Calculated properties

In the lab, InSe (R3m) shows a formation enthalpy of -118 kJ/mol (at 298 K). At the MACE-MPA-0+D3(BJ) (machine-learned potential) level, beta-InSe [P63/mmc] shows a formation enthalpy of -0.5 eV/atom.
At the SCAN level, InSc3O6 [Cm] (remark: doubtful: it includes the strain energy of another functional's geometry) shows a formation enthalpy of -3.3 eV/atom.
According to DFT (r2SCAN), a 2D sheet of Zr2S3Se has a formation enthalpy of -1.7 eV/atom.
According to DFT-PBEsol, SnSiO4 [C222_1] has a formation enthalpy of -2.1 eV/atom.
At the DFT-PBEsol level, Al3Ga3P2As4 [Cm] shows a formation enthalpy of -0.4 eV/atom.
At the DFT (LDA) level, CoZnTe2 [R3m] shows a formation enthalpy of 0.2 eV/atom.
According to PET-MAD-S 1.6 (machine-learned potential), Ti2CSi [Pmmn] has a formation enthalpy of -0.7 eV/atom.
According to DFT (r2SCAN), BeHg3Zn2Te6 [Cm] has a formation enthalpy of -0.3 eV/atom.